Computed values

| crystal | space group | expt. | method | remark | formation enthalpy [eV/atom] |
|---|---|---|---|---|---|
| GeBiSbS4 | I-4m2, #119 | - | DFT (LDA) | - | -0.30 |
| β-Nb2N | - | formation enthalpy = -255.6 kJ/mol (298.15 K, combustion bomb calorimetry) | DFT-PBE | doubtful: it includes the strain energy of another functional's geometry | -0.96 |
| Tl2PbSnI6 | P4/mmm, #123 | - | PBEsol+D3(BJ) | doubtful: it includes the strain energy of another functional's geometry | -0.80 |
| alpha-GeSe | - | formation enthalpy = -50.3 kJ/mol (298.15 K) | MACE-MPA-0 (machine-learned potential) | doubtful: it includes the strain energy of another functional's geometry | -0.23 |